Computed values

| Crystal | Space group | experiment | Theory | Result |
|---|---|---|---|---|
| Li4NF | I4_1/a | - | PBEsol, Reuss's bound at 300 K | BR (300 K, PBEsol) 52.1 GPa |
| SrCa5P4 | P-3m1 | - | LAK | formation energy per atom -1.30 eV atom⁻¹ |
| Li2SnS3 | C2/c | - | an optimally tuned hybrid (PBE-based, with a spin-orbit correction) | excess of the minimum direct energy gap over Eg as predicted by the optimally tuned hybrid 0.06 eV |
| Ba4Ta2O9 | P321 | - | hybrid DFT (HSE06) | computed Eg^dir 5.10 eV |
| AgBa2WO6 | C2/m | - | DFT (r2SCAN) | mean atomic volume 14.7 A^3/atom |
| KCd4P3 | R-3m | - | DFT (r2SCAN) | ρ 4.92 g/cm^3; formation energy ΔEcp relative to the most competing phases -32 meV/atom; E_coh per atom 2.22 eV atom⁻¹ |
| Ac3Pt4Si | P-6 | - | DFT (r2SCAN) | ρ 11.76 g/cm^3; formation energy ΔEcp relative to the most competing phases 116 meV/atom; E_coh per atom 5.86 eV atom⁻¹; N(EF) 0.71 per eV per atom |
| PbNi2F6 | Fm-3m | - | r2SCAN+U fit to orders | spin-wave bandwidth (total-energy mapping method) 78 meV; paramagnetic Curie temperature θp by total-energy mapping of magnetic orders -330 K; magnon velocity from energy mapping 27.2 km/s; mean-field Néel temperature T_N from energy mapping 306 K |
| SrAlAsS | P3m1 | - | hybrid DFT (HSE06) | mean atomic volume 25.6 A^3/atom |
| Ni7O8 | Cmmm | - | r2SCAN+U | ρ 6.29 g/cm^3; formation energy ΔEcp relative to the most competing phases 51 meV/atom |
| K2PdC2 | P6_3/mmc | K2PdC2 (P-3m1): optical gap 2.55 eV (at the absorption edge's inflection point, at an unstated temperature, by diffuse reflectance, on a powder) | DFT (r2SCAN) | computed bandgap energy 1.58 eV |
| calcium ferrite (CaFe2O4) | P2_1/m | CaFe2O4 (Pnma): ordered moment 4 μB (for Fe, 4.2 K) | r2SCAN+U | maximum magnetic moment on an individual atom 4.00 Bohr magnetons; saturation magnetic polarisation Js 0.00 T; energy advantage of parallel spin alignment over the best alternative arrangement -1 meV per magnetic atom |